First-principles data

PBE gives hcp aluminium [#194] (hcp (A3) input geometry) an electronic density of states near the Fermi level (within about 0.2 eV) of 0.425 states/eV per atom, a mean Fermi speed of 14.62 10⁵ m/s, a Voigt–Reuss–Hill shear modulus of 22.30 GPa, an isotropic Young's modulus in the Voigt–Reuss–Hill (VRH) scheme of 60.77 GPa, a c11 of 118.4 GPa and a c12 of 55.66 GPa. Experimentally, Al (Fm-3m) has a Young's modulus of 69 GPa (293 K). Experimentally, Al (fcc, Fm-3m) has a shear modulus of 26 GPa. SevenNet-0 (machine-learned potential) predicts that YYbAl2O6 [#164] has a lowest zone-center optical phonon frequency (negative if imaginary) of 73.21 cm⁻¹. revPBE predicts that zirconium mononitride [#225] (at the lattice parameters of NbN) has an electronic density of states near the Fermi level (within about 0.2 eV) of 0.298 states/eV per atom. r²SCAN+rVV10 gives BiAlSb2 [#115] a volume of 35.6 Å^3/atom. PET-OMat-S (machine-learned potential) gives phenacite-type germanium(IV) nitride (under biaxial strain of -1% in the (0001) plane) a ΔE vs. the undeformed cell of 3.137 meV per atom and an avg. in-plane stress (+ = tension) of -4.008 GPa. r2SCAN predicts that YLuAl4C4 [#83] has an electronic density of states near the Fermi level (within about 0.2 eV) of 0.274 states/eV per atom. PBEsol predicts that Fe2CoNi5 [#47] (under biaxial strain of -0.8% in the (100) plane) has a longest Fe–neighbour distance in the first coordination sphere of 2.474 Å and an ε⊥ (normal to the (100) plane) of 0.906 %. HSE06@PBE predicts that ZrSiC2 [#160] has a theoretical Eg of 1.83 eV. MEAM (force field) gives MnCoNi6 [#123] (+1% [001] uniaxial strain) a volume of 11.2 Å^3/atom. MACE-MPA-0 (machine-learned potential) predicts that ordered Ta0.5Nb0.5P [#44] (-1% [010] uniaxial strain) has a lowest zone-center optical phonon frequency (negative if imaginary) of 122.2 cm⁻¹. PET-OMAD-S (machine-learned potential) predicts that CsCdSb [P4/nmm] has a volume of 35.3 Å^3/atom. PBEsol gives Fe2Co3Ni3 [#99] an electronic density of states near the Fermi level (within about 0.2 eV) of 0.792 states/eV per atom, a spin polarisation near the Fermi level of -55.79 % and a maximum site-projected spin moment of 2.668 Bohr magnetons. optB86b-vdW predicts that MoSeTe [#160] has an orientationally averaged effective hole mass (harmonic average) of 1.174 mₑ. LDA gives Ti2Pt2AlP [#160] a volume of 16.5 Å^3/atom. LDA predicts that Pt2Si [I4/mmm] has an E_f of -0.76 eV/atom. Measurements on Pt2Si (I4/mmm) find a formation enthalpy of -213 kJ/mol (298 K). rev-vdW-DF2 gives MgSiPAs [#160] an E_f of -0.13 eV/atom. PBEsol predicts that RuCoSi4 [#123] (external pressure of 12 GPa) has a volume of 12.9 Å^3/atom. PET-OMat-S (machine-learned potential) gives MnFePd3Ni3 [Amm2] (-1.5% biaxial strain in the (001) plane) a ΔE vs. the undeformed cell of 3.871 meV per atom and an avg. in-plane stress (+ = tension) of -3.275 GPa. rVV10 predicts that HfSiC2 [#186] has an orientationally averaged effective hole mass (harmonic average) of 0.431 mₑ. PBE predicts that manganese(II) selenide [#166] (external pressure of 4 GPa) has a theoretical Eg of 0.42 eV. In the lab, MnSe (NaCl type, Fm-3m) at ambient pressure shows a band gap of 2.5 eV. r2SCAN predicts that KO4I [#88] (at the lattice parameters of KO4Br) has an orientationally averaged effective hole mass (harmonic average) of 7.468 mₑ. r2SCAN predicts that ordered SnZr0.5Hf0.5O3 [#123] (remark: doubtful) has a conduction-band effective mass of 0.27 mₑ. PBEsol gives B1 barium sulphide a ν (Hill average) of 0.260, a polycrystalline longitudinal elastic wave velocity vl of 4.354 km s⁻¹, a transverse sound velocity vt of the polycrystalline aggregate of 2.480 km s⁻¹ and a θD^el of 258.2 K. PBEsol gives TiTaAl4 [#74] (under biaxial strain of +1.6% in the (100) plane) a longest Ta–neighbour distance in the first coordination sphere of 3.102 Å and an ε⊥ (normal to the (100) plane) of -1.208 %. PW91 gives MnCoPdNi [Pmmm] a net magnetic moment μ of 1.49 Bohr magnetons per atom. PET-MAD-S 1.6 (machine-learned potential) gives Ge2Sn [#156] (under biaxial strain of -2.25% in the (0001) plane) a ΔE vs. the undeformed cell of 9.219 meV per atom and an avg. in-plane stress (+ = tension) of -2.487 GPa. PET-OMat-S (machine-learned potential) gives Zr3W2Si3 [#193] a Voigt–Reuss–Hill shear modulus of 88.24 GPa, an isotropic Young's modulus in the Voigt–Reuss–Hill (VRH) scheme of 225.5 GPa, a c11 of 306.4 GPa, a c12 of 132.1 GPa, a c13 of 65.04 GPa and a c33 of 384.1 GPa. LDA gives MgSnPbBr6 [#149] (external pressure of 6 GPa) a theoretical minimum vertical band gap of 1.638 eV. r2SCAN predicts that fluorite-type SnO2 [Fm-3m] has a volume of 10.9 Å^3/atom. In the lab, SnO2 (P42/mnm) shows a volume of 11.91 Å³/atom (diffraction). PBEsol predicts that YSc2InN4 [#119] has an E_f of -1.39 eV/atom. r2SCAN predicts that LuScSi2O7 [#5] has a theoretical Eg of 5.27 eV. RPBE predicts that InGaO3 [#155] (under biaxial strain of -2.4% in the (0001) plane) has a theoretical Eg of 1.35 eV. As measured, unstrained InGaO3 (β-Ga2O3 type, C2/m) has a band gap of 3.3 eV (approximate).